Calculated properties

When Ga3AlN4 (alloy, P63mc) is measured, the band gap is 3.95 eV (film, 106 nm, 300 K, spectroscopic ellipsometry). According to r2SCAN+D3(BJ), Ga3AlN4 [P-43m, cubic] (+2% biaxial strain parallel to (001), zero out-of-plane strain) has a calculated E_g^dir of 2.512 eV. At the SCAN level, Cd2ZnS3 [I-4m2, tetragonal] (+2% uniaxial strain parallel to [100]) shows a calculated E_g^dir of 1.630 eV. At the GW (G0W0 from PBE) level, tetragonal KNbO3 shows a calculated E_g^dir of 3.602 eV. At the LDA level, NaMgP [P6_3mc, hexagonal] ((0001) biaxial strain, ε = +2.25%) shows a calculated E_g^dir of 0.873 eV.